Calculated properties

- RTP (RbTiPO₅): DD-r2SCANH calculated bandgap 6.01 eV; vs observed: optical gap 3.22 eV (along c, polarized transmission)
- GeSi₅ (P2/c), (001) biaxial strain, ε = +1%: MS2 calculated bandgap 0.81 eV
- ordered MnSe₀.₇₅S₀.₂₅ (P-43m): DFT (PBEsol) (remark: not the ground state) calculated bandgap 0.00 eV
- VFeGa (I4mm): r2SCAN meta-GGA calculated bandgap 0.00 eV
- Cu₂SiSe₃ (Cc), +2.25% biaxial strain in (010), no Poisson relaxation: HSE06 hybrid DFT calculated bandgap 1.25 eV
- SnPt₄S₇Se₃ (P3m1), at p = 3 GPa: HSE06+D3(BJ) calculated bandgap 0.00 eV
- KSbN₂ (Fd-3m): DFT (PBEsol) (remark: doubtful: two programs disagree under PBEsol) calculated bandgap 0.02 eV
- Co₂C (dicobalt carbide) (Pnnm), under uniaxial strain of -1.6% in the [001] direction: r2SCAN meta-GGA calculated bandgap 0.00 eV
- SrIrPd (Imma), on the lattice of SrIrNi: AM05 calculated bandgap 0.00 eV
- NbAs (I41md), +3.38% shear strain between [001] and [110]: DFT-LDA calculated bandgap 0.00 eV; vs observed: unstrained NbAs (I41md): band gap 0 eV (metallic, no gap)
- Ga₂O₃ (gallium oxide) (Pbca): r2SCAN meta-GGA calculated bandgap 3.36 eV; vs observed: Ga2O3 (phase not stated): band gap 4.6 eV (probably optical gap)
- BaAgCuSe₂ (Cmme): DFT-LDA calculated bandgap 0.94 eV
- Ti₃MnPd₄ (P4/mmm), (001) biaxial strain, ε = -0.8%: DFT (PBEsol) calculated bandgap 0.00 eV
- LaCuF₆ (R-3m): HSE06 hybrid DFT calculated bandgap 3.40 eV
- Zn5CdGeO8 (Immm), on the lattice of Zn5CdSnO8: TASK calculated bandgap 1.96 eV
- TaVMo (Imma), +2.4% shear strain between [010] and [001]: TM calculated bandgap 0.00 eV
- AgTlMnTe2 (F222): GAM calculated bandgap 0.62 eV
- Pu2SOH2 (P-4m2): HSE06 hybrid DFT (remark: doubtful) calculated bandgap 0.80 eV
- Cu₂PbS₂Te (Imm2): HSE06 hybrid DFT calculated bandgap 0.00 eV
- NpCuSbO (P4/nmm): WC calculated bandgap 0.00 eV
- Sc3Pd2GaSn3 (P-6): r2SCAN meta-GGA calculated bandgap 0.00 eV
- Zn₄GeSb₃ (Pm-3m), with the lattice vectors of Au₄GeSb₃: MN12-SX calculated bandgap 0.00 eV
- PdSn (Pnma), -0.75% uniaxial strain along [100]: DFT (PBEsol) calculated bandgap 0.00 eV; vs observed: unstrained PdSn (B31, Pnma): band gap 0 eV (a metal, no gap)
- Sn₂Te₃ (R-3m), (0001) biaxial strain, ε = +3%: DFT-LDA calculated bandgap 0.00 eV
- antifluorite lithium telluride (Fm-3m): GW (G0W0@PBE) calculated bandgap 3.66 eV
- chalcopyrite copper gallium sulfide: B1WC calculated bandgap 2.02 eV; vs observed: band gap 2.5 eV (chalcopyrite, 298 K)
- tetragonal CHN, at p = 1 GPa: HSE06+D3 calculated bandgap 8.14 eV
- InBN₂ (P-6m2): HSE12s calculated bandgap 0.00 eV
- ordered Ca₀.₂Sr₀.₈O (C2/m): HSE06 hybrid DFT calculated bandgap 4.84 eV
- CuGeF4 (C2/c), on the lattice of MnGeF4: HSE06 hybrid DFT calculated bandgap 2.65 eV
- Cu₂MnSiSSe₃ (Cm): HSE06 hybrid DFT calculated bandgap 2.03 eV
- MoO3 (Cmcm), -2% uniaxial strain along [100]: evGW@r2SCAN calculated bandgap 0.98 eV; vs observed: unstrained MoO3 (Pnma): band gap 2.8 eV (powder, diffuse reflectance)